First-principles data

According to PBEsol, TiCrP in P6̄2m has a V/N of 12.4 Å³/atom. In the lab, it shows a volume of 12.96 Å³/atom (diffraction).
According to PET-MAD-S 1.6 (machine-learned potential), NaCl-type hafnium carbide has a V/N of 12.5 Å³/atom.
According to PBEsol, Ni₆Si₂Ge in P6̄ has a V/N of 11.0 Å³/atom.
According to PBE, NiMn₂Te₄ in Fd3̄m (remark: doubtful) has a net magnetization of 0.87 μB/atom.
According to PBE, CaPbZr2O6 in Pmm2 has a V/N of 14.8 Å³/atom.
At the PBE level, Cr₆RuIrN₂ in P4/mmm ((001) biaxial strain, ε = +3%) shows a strain perpendicular to the (001) plane of -1.635 %.
According to PBEsol, ordered Hf₀.₅Zr₀.₅N in P4/mmm has a Debye temperature (elastic) of 576.0 K.
According to PBEsol, KLaZr₂O₆ in I4̄2m has an electron effective mass of 3.28 m_e.
At the r2SCAN+rVV10 level, ZrTiTa₂Ir₄Si₄ in Pm ((001) biaxial strain, ε = -1%) shows a DOS within ~0.4 eV of EF of 0.466 states/eV per atom.
According to r2SCAN, RbLiTaNbO₆ in R3m has a V/N of 12.9 Å³/atom.
According to PBE, AuCu2Sn in F-43m has an enthalpy of formation of 0.06 eV/atom.
At the PET-OMat-S (machine-learned potential) level, Mg₂ZnPd in Fm3̄m shows an enthalpy of formation of -0.42 eV/atom.
According to PET-OMAD-S (machine-learned potential), Pb₆SSe₃Te₂ in Pm has an enthalpy of formation of -0.47 eV/atom.
At the rev-vdW-DF2 level, Sn₄C₃Ge in P3m1 (uniaxially strained by +1% along [11̄00]) shows an a-axis length of 3.732 angstrom, a unit cell dimension c of 12.70 angstrom, a mass density of 6.354 g/cm^3, a mean nearest-neighbour distance of 2.260 angstrom, a distance from carbon to the closest atom in its first coordination shell of 2.207 angstrom and a longest C bond length in the first coordination shell of 2.259 angstrom.
According to PBE, pyrite-type MgTe2 in Pa-3 (+1.5% biaxial strain in the (111) plane) has an a-axis length of 7.154 angstrom, a mass density of 5.073 g/cm^3, a mean nearest-neighbour distance of 2.860 angstrom, a distance from tellurium to the closest atom in its first coordination shell of 2.789 angstrom, a longest Te bond length in the first coordination shell of 3.012 angstrom and a strain perpendicular to the (111) plane of -1.002 %. As measured, unstrained MgTe2 (Pa-3) has a = 7.025 Å (diffraction).
According to GFN1-xTB (tight binding), W₆Ag in Fmmm (+1.6% (100) biaxial strain, out-of-plane dimension fixed) has a ΔE vs. the undeformed cell of 11.93 meV/atom and an average of the two in-plane principal stresses (tension taken as positive) of 6.371 GPa.
At the PBE level, BC2N in Pmm2 (-1.5% biaxial strain in the (100) plane) shows an a-axis length of 2.545 angstrom, a unit-cell edge length b of 2.528 angstrom, a unit cell dimension c of 3.590 angstrom, a mass density of 3.512 g/cm^3, a mean nearest-neighbour distance of 1.543 angstrom and a distance from carbon to the closest atom in its first coordination shell of 1.525 angstrom.
According to PBEsol, GaAl2N3 in P3m1 (+3% uniaxial strain along [0001], other dimensions held) has a calculated band gap of 2.62 eV. When GaAl2N3 (alloy, P63mc) is measured, the band gap is 4.87 eV (film, optical transmittance and reflectance).
At the PBEsol+D3 level, In₂GaSe₃ in C2/m ((001) biaxial strain, ε = -4.5%) shows a calculated direct gap Eg,dir of 1.386 eV.
At the r2SCAN level, CdZn₅S₆ in P3m1 (at a pressure of 1 GPa) shows an electron effective mass of 0.20 m_e.
According to AM05, CsRbPtI₆ in F4̄3m ((111) biaxial strain, ε = -2.4%) (remark: doubtful: the gap is so narrow that the bands may be inverted) has a mh* (harmonic average over directions) of 0.825 m_e.
According to PBEsol, Cd₂InSbO₂ in I4/mmm (at a pressure of 7.5 GPa) has a V/N of 17.1 Å³/atom.
According to PBE, ZnSe (zinc selenide) (constrained to the ZnS lattice) has a calculated band gap of 2.00 eV. When unstrained ZnSe (wurtzite, P63mc) is measured, the band gap is 2.8 eV.
At the rVV10 level, PbCdPF in P4/nmm shows a Hill shear modulus of 14.20 GPa, a Young's modulus E in the Hill approximation of 39.25 GPa, an elastic constant C11 of 105.6 GPa, an elastic constant C12 of 36.16 GPa and an elastic constant C13 of 39.84 GPa.
According to PBEsol, an atomically thin sheet of GeSb₂SeTe₃ has an enthalpy of formation of -0.13 eV/atom.
At the PBE level, In4NPAs2 in Cm (Cm order with 46% unlike pairs) (remark: doubtful: it relaxed to a cell whose proportions differ from the given one's by over 8%) shows a V/N of 25.0 Å³/atom.
At the optB88-vdW level, Pd₃Nb₂Se₈ in Pbam shows a V/N of 23.4 Å³/atom.
According to r2SCAN+rVV10, 4H-zinc sulfide in P6₃mc ((0001) biaxial strain, ε = +1.6%) has a calculated band gap of 2.40 eV. In the lab, unstrained ZnS (4H, P63mc) shows a band gap of 3.85 eV.
At the PBE level, Hf₅ZrN₆ in P2/m ([010]–[001] shear strain: +1.12%) shows a DOS within ~0.4 eV of EF of 0.297 states/eV per atom, a ΔE vs. the undeformed cell of 0.875 meV/atom and a shear component of the stress tensor of 2.160 GPa.
According to LDA, FeCoPt₂B₄ in Pm ((100) biaxial strain, ε = -1.6%) has an a-axis length of 3.872 angstrom, a unit-cell edge length b of 2.971 angstrom, a unit cell dimension c of 6.196 angstrom, a mass density of 12.77 g/cm^3, a mean nearest-neighbour distance of 1.948 angstrom and a distance from boron to the closest atom in its first coordination shell of 1.797 angstrom.
According to r2SCAN, NiFe in R3̄m has a DOS within ~0.2 eV of EF of 0.929 states/eV per atom, a spin polarization near EF of -70.24 % and a highest spin magnetic moment among all atomic sites of 2.857 Bohr magnetons. Experiment gives Fe0.5Ni0.5 (alloy, Fm-3m) an ordered moment of 2.54 μB (single crystal, for Fe, 300 K, disordered, neutron scattering).
According to SevenNet-l3i5 (machine-learned potential), La₆ZnSiC₂ in P4/mmm has a minimum optical phonon frequency ω_min at the Γ point (imaginary modes negative) of -36.34 cm⁻¹.